Calculated properties

In4N5Y (space group No. 87), +1.5% biaxial strain in the (001) plane by PBEsol => volume per atom 13 Å3/atom
cobalt (Co) (space group No. 225) by PBE => volume per atom 11 Å3/atom [lab value: volume 11.13 Å³/atom (diffraction)]
Co7Mo3Ti3 (space group No. 160), +0.75% biaxial strain in the (11-20) plane by PBEsol => volume per atom 12 Å3/atom
inverse perovskite Ca3OSn by PBE => volume per atom 23 Å3/atom [lab value: volume 22.59 Å³/atom (diffraction)]
GeV3Zr10 (space group No. 194) by PBE => volume per atom 21 Å3/atom
C2Li3Si (space group No. 44) by PBE => volume per atom 15 Å3/atom
cuprite-type silver oxide by LDA => volume per atom 17 Å3/atom [lab value: volume 17.50 Å³/atom (diffraction)]
AsF8Ta (space group No. 65) by PBE+D3(BJ) => volume per atom 15 Å3/atom
MoO6Re (space group No. 11) by PBE => volume per atom 14 Å3/atom
Mo3S4Se4W (space group No. 156), +1.2% biaxial strain in the (0001) plane by PBE+D3(BJ) => volume per atom 19 Å3/atom
Ce3O8Zr (space group No. 12) by MACE-MPA-0+D3(BJ) (machine-learned potential) => volume per atom 13 Å3/atom
Zr4MnAs (space group P4/mcc) by PBE => volume per atom 20 Å3/atom
rock salt lanthanum phosphide (space group No. 225) by PET-OMAD-S (machine-learned potential) => volume per atom 27 Å3/atom [lab value: volume 27.34 Å³/atom (diffraction)]
Mg5O6Zn (space group No. 65), +1% biaxial strain in the (001) plane by rigid-ion Morse (force field) => volume per atom 10 Å3/atom
macedonite (lead titanate) by PET-OMat-S (machine-learned potential) (remark: doubtful: it relaxed to a cell whose proportions differ from the given one's by over 8%) => volume per atom 14 Å3/atom [lab value: volume 12.66 Å³/atom (90 K, diffraction)]
aluminum (Al) by PBE => volume per atom 16 Å3/atom [lab value: volume 16.41 Å³/atom (diffraction)]